{"formula": "NbTaHfC3", "sg": "P3m1", "xc": "r²SCAN", "calculated E_gap [eV]": 0.00}
{"formula": "WO3", "sg": "Pmn2_1", "xc": "HSE06", "calculated E_gap [eV]": 3.41, "expt.": "WO3 (P21/c): band gap = 2.75 eV"}
{"formula": "KMnS2", "sg": "C2/m", "xc": "HSE06", "calculated E_gap [eV]": 2.29}
{"formula": "Ga4Zn3Ge6N14", "sg": "P3", "xc": "HSEsol", "calculated E_gap [eV]": 3.48}
{"formula": "AgScZrTiTe6", "sg": "P312", "xc": "r²SCAN", "calculated E_gap [eV]": 0.00}
{"formula": "Al14AuPt3Ti2", "sg": "Amm2", "xc": "r²SCAN", "calculated E_gap [eV]": 0.00}
{"formula": "Cr2Si9C9P4", "sg": "P3m1", "xc": "HSE06", "calculated E_gap [eV]": 1.11}
{"formula": "In2AuPdRh", "sg": "P2/m", "xc": "r2SCAN+rVV10", "calculated E_gap [eV]": 0.00}
{"formula": "Al2F7", "sg": "I-4m2", "xc": "r²SCAN", "calculated E_gap [eV]": 4.66}
{"formula": "Mg3Se2S", "sg": "P6_3/mmc", "xc": "HSE06", "calculated E_gap [eV]": 3.58}
{"formula": "AuPt7Cu6Ca2O24", "sg": "P-1", "xc": "r2SCAN+U", "calculated E_gap [eV]": 0.26}
{"formula": "TlDy15O25", "sg": "P1", "xc": "HSE06", "remark": "4f levels left out", "calculated E_gap [eV]": 4.11}
{"formula": "SnMgCs2", "sg": "Cmcm", "xc": "HSE06", "calculated E_gap [eV]": 0.00}
{"formula": "Mg4TeSe3", "sg": "R-3m", "xc": "HSE06", "calculated E_gap [eV]": 1.15}
{"formula": "CaSrSe2", "sg": "R-3m", "xc": "an optimally tuned hybrid with spin-orbit coupling", "calculated E_gap [eV]": 3.69}
{"formula": "CsBiMoO5", "sg": "P2/c", "xc": "r²SCAN", "calculated E_gap [eV]": 3.26}
{"formula": "Na6WSiS8", "sg": "I-4", "xc": "r²SCAN", "calculated E_gap [eV]": 1.27}
{"formula": "MoWSe4", "sg": "P-6m2", "xc": "HSE06", "calculated E_gap [eV]": 1.42, "expt.": "Mo0.5W0.5Se2 (monolayer, P63/mmc): optical gap = 1.65 eV (monolayer, 12 K, photoluminescence)"}
{"formula": "Ga2CuCa3P3S", "sg": "R3m", "xc": "DD-r2SCANH with spin-orbit coupling", "calculated E_gap [eV]": 0.79}
{"formula": "YLuO3", "sg": "R-3", "xc": "HSE06", "calculated E_gap [eV]": 5.98}
{"formula": "MoNbAs2S4", "sg": "P-1", "xc": "r²SCAN", "calculated E_gap [eV]": 0.00}
{"formula": "CaAl2O4", "sg": "R-3m", "xc": "HSE06", "calculated E_gap [eV]": 4.13}
{"formula": "HgF2·H2O", "sg": "Pnma", "xc": "an optimally tuned hybrid with spin-orbit coupling", "calculated E_gap [eV]": 5.50}
{"formula": "IrTi8Al15O40", "sg": "Pm", "xc": "HSE06", "calculated E_gap [eV]": 2.92}